* InSc$_3$O$_6$ [R3, rhombohedral], (0001) plane strained biaxially by +1%: PBEsol E(ε) − E(0) 2.555 meV per atom, average in-plane normal stress (+ tensile, − compressive) 3.431 GPa
* CaMn$_2$P$_2$ [P-3m1, trigonal], FM state: AM05 calculated band gap 0.00 eV
* Sn4SSe2Te [Pm]: r2SCAN+rVV10 calculated band gap 0.66 eV
* HfN [P6$_3$/mmc, hexagonal]: r2SCAN atomic volume 11.5 Å³ per atom; vs experiment: HfN (Fm-3m): volume = 11.53 Å³/atom (diffraction)
* RbLiTa$_2$O$_6$ [R32, rhombohedral], using the KLiTa$_2$O$_6$ cell parameters: HSE06 calculated band gap 3.84 eV
* ThFe4Al8 [I4/mmm]: PET-OMat-S (machine-learned potential) enthalpy of formation -0.41 eV atom⁻¹
* MgAl2S2Se2 [I41md]: PBEsol unit-cell parameter a 7.372 angstrom, cell length c 10.48 angstrom, volumetric mass density 3.503 g cm⁻³, average nearest-neighbor distance 2.462 angstrom, shortest Mg–neighbor distance in the first coordination shell 2.424 angstrom, longest Mg bond length in the first coordination shell 2.528 angstrom
* 4H-SiC [P6$_3$mc, hexagonal], (11-20) plane strained biaxially by +2%: PBEsol E(ε) − E(0) 13.73 meV per atom, average in-plane normal stress (+ tensile, − compressive) 10.40 GPa